Simulation summary

1. monoclinic SiGeO4 (P21/c, No. 14): HSEsol calculated smallest direct gap 4.558 eV
2. BeO (P42/mnm): GW (G0W0@PBE) calculated smallest direct gap 9.981 eV; vs lab value: BeO (P63mc): band gap 10.6 eV
3. hexagonal AlBN2 (P-6m2, No. 187): hybrid DFT (HSE06) calculated smallest direct gap 3.669 eV
4. trigonal HgZn3S4 (P3m1, No. 156), ε_biax = +0.75% in the (0001) plane: DFT-LDA calculated smallest direct gap 0.727 eV
5. monoclinic GeZr2O6 (C2, No. 5), uniaxial strain ε = +1.5% along [001]: HSE06@PBE calculated smallest direct gap 6.246 eV
6. monoclinic Sn4S5Se3 (Pm, No. 6): vdW-DF-cx calculated smallest direct gap 0.911 eV; vs lab value: SnS1.25Se0.75 (alloy, P-3m1): optical gap 1.71 eV (300 K, piezoreflectance)
7. trigonal Al4Te2SeS (P3m1, No. 156): B3PW91 calculated smallest direct gap 2.462 eV
8. epsilon-FeSi (P213, No. 198), under 4 GPa: GW (G0W0@PBE) (remark: doubtful: the step to a band edge, which was taken from another method's bands, may not hold here) calculated smallest direct gap 0.202 eV; vs lab value: FeSi (cubic FeSi (B20), P213) at ambient pressure: smallest direct gap 0.07 eV (single crystal, 7 K, spectroscopic ellipsometry)
9. tetragonal AgSrN (P42/mmc, No. 131): TPSS (remark: doubtful: the gap is so narrow that the bands may be crossed or inverted) calculated smallest direct gap 0.509 eV
10. Ge2SSe, sheet: rev-vdW-DF2 calculated smallest direct gap 1.311 eV
11. beta-SnS (Cmcm), +1.2% uniaxial strain along [001]: HSE06@PBE calculated smallest direct gap 1.049 eV; vs lab value: unstrained SnS (α, orthorhombic): smallest direct gap 1.3 eV
12. InBiPF, sheet: hybrid DFT (HSE06) calculated smallest direct gap 1.256 eV
13. tetragonal KNbO3 (P4mm, No. 99), uniaxial strain ε = -0.75% along [110]: hybrid DFT (HSE06) calculated smallest direct gap 3.819 eV
14. BaSnGe3O9 (P-6c2), +3.6% biaxial strain in the (10-10) plane: DFT (PBEsol) calculated smallest direct gap 2.708 eV
15. monoclinic GeSi3O8 (C2, No. 5): DFT (PBE) calculated smallest direct gap 4.762 eV
16. trigonal Na6S5O (P3, No. 143), under uniaxial strain of +2% in the [1-100] direction, other dimensions fixed: DFT (PBEsol) calculated smallest direct gap 1.174 eV
17. trigonal InGaAl2N4 (P3m1, No. 156): WC calculated smallest direct gap 1.010 eV
18. orthorhombic Ge7Si (Pmm2, No. 25), ε_biax = +3% in the (100) plane: hybrid DFT (HSE06) calculated smallest direct gap 0.348 eV
19. monoclinic Ta3VO10 (Pm, No. 6), ε_biax = -1% in the (001) plane: DFT (PBE) calculated smallest direct gap 1.549 eV
20. Sc3In2N5 (C2/m): DFT (PBE) calculated smallest direct gap 1.399 eV
21. orthorhombic BP (Fmm2, No. 42): hybrid DFT (HSE06) calculated smallest direct gap 1.297 eV; vs lab value: BP (F-43m): smallest direct gap 4.25 eV (film, photo- and electroreflectance)
22. tetragonal AgBiO2 (P4mm, No. 99): HSEsol calculated smallest direct gap 1.441 eV
23. tetragonal LaBiAl2O6 (I-42m, No. 121), ε_biax = +1.5% in the (001) plane: DFT (PBE) calculated smallest direct gap 2.494 eV
24. CdZn5STe5 (P3m1): PW91 calculated smallest direct gap 0.320 eV